When the neutral iridium vacancy (VIr) (12-fold site) in HfIr6Si4 (#187) (33-atom cell, from the pure elements) is calculated with HSE (remark: doubtful: it includes the strain energy of another functional's geometry), the energy of formation is 2.0 eV.

We ran r²SCAN on an aluminum substitutional on silicon (AlSi) in Ba3Ge2Si2 (#71) (1 in 10) and found that its a is 4.198 Å, its lattice constant b is 5.106 Å, its c-axis length is 19.36 Å, its avg. dopant–NN distance (3 neighbors) is 2.502 Å and its relative change in volume per atom is 0.817 %.

When an arsenic substitutional on phosphorus (AsP) in chalcopyrite cadmium germanium phosphide (#122) (1 in 16) is calculated with DD-r2SCANH, the theoretical maximum bandgap in the neighbourhood of the Fermi energy is 1.526 eV and the theoretical electronic gap between occupied and empty levels is 1.526 eV. When undoped CdGeP2 (I-42d) is measured, the band gap is 1.72 eV.

When the (001) surface plane of MnSi2 (manganese disilicide) (#139) (11.0 Å film) is calculated with HSE, the magnetic moment per atom is 0.7 μB/atom.

When a tin substitutional on selenium (SnSe) in chalcopyrite copper aluminium diselenide (#122) (1 in 16) is calculated with optB88-vdW (remark: doubtful: it includes the strain energy of another functional's geometry), the substitution energy is 2.9 eV.

When Ti3MoCo2Si3 (Amm2) is calculated with r²SCAN, the heat of formation is -0.7 eV/atom.

We ran LDA on W substituting for V in A15 V3As (Pm-3n) (1 in 24) (remark: doubtful: it includes the strain energy of another functional's geometry) and found that its substitution energy is 0.7 eV.

We ran GGA-PBEsol on the (11-20) surface of GaBAs2 (P3m1) (7.3 Å film) and found that its theoretical bandgap is 0.7 eV.

When K5LiAs2 (R-3m) is calculated with optB86b-vdW, the heat of formation is -0.4 eV/atom.

When Co2HfSi2 (#139) is calculated with r²SCAN, the DOS within ~0.4 eV of EF is 0.474 states/eV per atom.

We ran r²SCAN on Hf2Ti3Ge4 (010) (#14) (6.8 Å film) and found that its DOS within ~0.2 eV of EF is 0.836 states/eV per atom.

We ran PET-OMAD-S (machine-learned potential) on Ta2Re3W2 (#8) and found that its bulk modulus B is 291 GPa.

When a bromine substitutional on sulfur (BrS) in CsLiFeS2 (#67) (1 in 12) is calculated with GGA-PBEsol, the total spin moment per cell is 23 μB and the max. atomic spin moment ms is 3.144 μB.

When Ba3Mg3CuAu2 (#189) is calculated with PET-OMAD-S (machine-learned potential), the bulk modulus B is 31 GPa.

When a 2D slab of Sc2PTe2 is calculated with r²SCAN, the work function Φ is 5.7 eV.

We ran r²SCAN on Gd substituting for La in La2Zr2O7 (Fd-3m) (1 in 8) and found that its total spin moment per cell is 7 μB and its max. atomic spin moment ms is 6.747 μB.

We ran LDA on the (100) surface of MgIrZn2 (I4/mmm) (3.8 Å film) (remark: doubtful) and found that its DOS within ~0.2 eV of EF is 0.539 states/eV per atom.

When a (100) slab of Ba2Ag (about 12 Å thick, with Cd for the outermost Ag) is calculated with TM, the DOS within ~0.2 eV of EF is 1.173 states/eV per atom.

When LuScInF7 (#71) is calculated with GGA-PBEsol, the heat of formation is -3.5 eV/atom.

When ordered Cs0.2Rb0.8Br (#139) is calculated with PET-OMat-S (machine-learned potential), the bulk modulus B is 12 GPa.

When CsBeF3 (001) (#19) (19.4 Å film) is calculated with r²SCAN, the ionization potential is 7.6 eV.

When the (10-10) surface of Zr6ZnSb2 (P-62m) (6.6 Å film) is calculated with BEEF-vdW (remark: doubtful: it includes the strain energy of another functional's geometry), the surface energy is 1.7 J m⁻².

When InAlGa3P3As2 (Cm) is calculated with HSE, the heat of formation is -0.5 eV/atom.

When the neutral oxygen vacancy (VO) (2-fold site) in ordered Ba0.5Ca0.5TaO3 (#123) (30-atom cell) is calculated with vdW-DF3-opt1, the DOS within ~0.4 eV of EF is 0.249 states/eV per atom.